Q: What does DFT (PBE) give for WMoO6 (space group P4mm)?
A: The mean atomic volume is 14.4 Å^3/atom.

Task: estimate the DFT (PBEsol) result for Mn$_{2}$Te$_{3}$ (space group R$\bar{3}$c) (+0.8% biaxial strain parallel to (0001)).
Answer: length of lattice vector a 6.712 Å, calculated density 7.349 g/cm^3, nearest-neighbor distance averaged over all atoms 2.643 Å, shortest bond length from Te to its first coordination sphere 2.643 Å and relative change in the (0001) interplanar spacing -0.517 %

In the lab, unstrained PtSi (Pnma) shows a volume of 14.79 Å³/atom (diffraction).
Q: What does PET-OMAD-S (machine-learned potential) give for orthorhombic PtSi (space group Pnma) (under uniaxial strain of +1.6% in the [001] direction)?
A: The mean atomic volume is 14.9 Å^3/atom.

Task: estimate the DFT (PBEsol) result for Si$_{3}$N$_{2}$P$_{2}$ (space group P2$_{1}$/m).
Answer: compression modulus 88 GPa

Task: estimate the hybrid DFT (HSE06) result for K$_{3}$ScI$_{6}$ (space group Fm$\bar{3}$m).
Answer: calculated band gap E$_{g}$ 3.56 eV

Task: estimate the rev-vdW-DF2 result for CuGeSb$_{2}$S$_{5}$ (space group P3m1) (+1% biaxial strain parallel to (0001)).
Answer: length of lattice vector a 3.833 Å, cell parameter along the c axis 14.78 Å, calculated density 4.769 g/cm^3, nearest-neighbor distance averaged over all atoms 2.624 Å, shortest bond length from S to its first coordination sphere 2.512 Å and largest S–ligand distance in the first coordination shell 2.882 Å

Task: estimate the rigid-ion Morse (force field) result for tetragonal BaTiO3 (space group P4mm) (at 8 GPa) (remark: doubtful).
Answer: wavenumber of the lowest-lying optical phonon at the Brillouin zone centre (negative if imaginary) 205.0 cm-1

Q: What does RPBE give for chalcopyrite CuBSe$_{2}$ (space group I$\bar{4}$2d)?
A: The mean atomic volume is 18.5 Å^3/atom.

Q: What does DFT (PBEsol) give for PbSiGe$_{2}$ (space group P3m1) (constrained to the SnSiGe$_{2}$ lattice)?
A: The average DOS within approximately ±0.2 eV of the Fermi level is 0.186 states/eV per atom.

Task: estimate the PBEsol+U result for PbV2P4O14 (space group P-1) (on the lattice of CdV2P4O14).
Answer: maximum spin magnetic moment on a single atom 1.840 Bohr magnetons

Task: estimate the DFT (PBEsol) result for NaNbO3 (space group R3c) (remark: without LO-TO splitting).
Answer: highest optical phonon frequency at Γ 904 cm-1

Task: estimate the DFT (PBEsol) result for Zr$_{2}$Ag (space group I4/mmm).
Answer: average DOS within approximately ±0.2 eV of the Fermi level 0.656 states/eV per atom and average Fermi velocity 4.104 10⁵ m/s

Q: What does DFT (r2SCAN) give for TlMn$_{3}$VO$_{6}$ (space group Cm)?
A: The total magnetic moment per atom is 0.00 Bohr magnetons per atom.

Task: estimate the PBE+D3(BJ) result for TaWSSe3 (space group P3m1).
Answer: mean atomic volume 19.9 Å^3/atom

Task: estimate the SevenNet-l3i5 (machine-learned potential) result for WMoAl$_{10}$ (space group P312) (+2% biaxial strain parallel to (10$\bar{1}$0), zero out-of-plane strain).
Answer: elastic strain energy 10.29 meV per atom and average in-plane stress (tensile positive) 5.062 GPa

Task: estimate the DFT (r2SCAN) result for Hf$_{2}$ZrSnO$_{8}$ (space group Pmm2).
Answer: calculated band gap E$_{g}$ 3.48 eV